Benchmark for L21 FeCo2In

Lattice constant a. Calculations give 5.942 Å with r²SCAN, 5.975 Å with GGA-PBE and 5.89 Å with GGA-PBEsol. In the lab it is 5.716 Å (diffraction).

Volume. Calculations give 13.28 Å³/atom with SevenNet-0 (machine-learned potential), 13.34 Å³/atom with GGA-PBE, 13.58 Å³/atom with HSEsol, 12.96 Å³/atom with r²SCAN+rVV10, 12.29 Å³/atom with LDA, 13.37 Å³/atom with CHGNet 0.3.0 (machine-learned potential), 13.51 Å³/atom with BEEF-vdW, 13.37 Å³/atom with SevenNet-l3i5 (machine-learned potential), 12.84 Å³/atom with TM, 13.36 Å³/atom with MACE-MPA-0 (machine-learned potential), 12.73 Å³/atom with GGA-PBEsol, 13.11 Å³/atom with r²SCAN, 14.23 Å³/atom with HSE and 13.59 Å³/atom with revPBE. Experiment gives 11.67 Å³/atom (diffraction).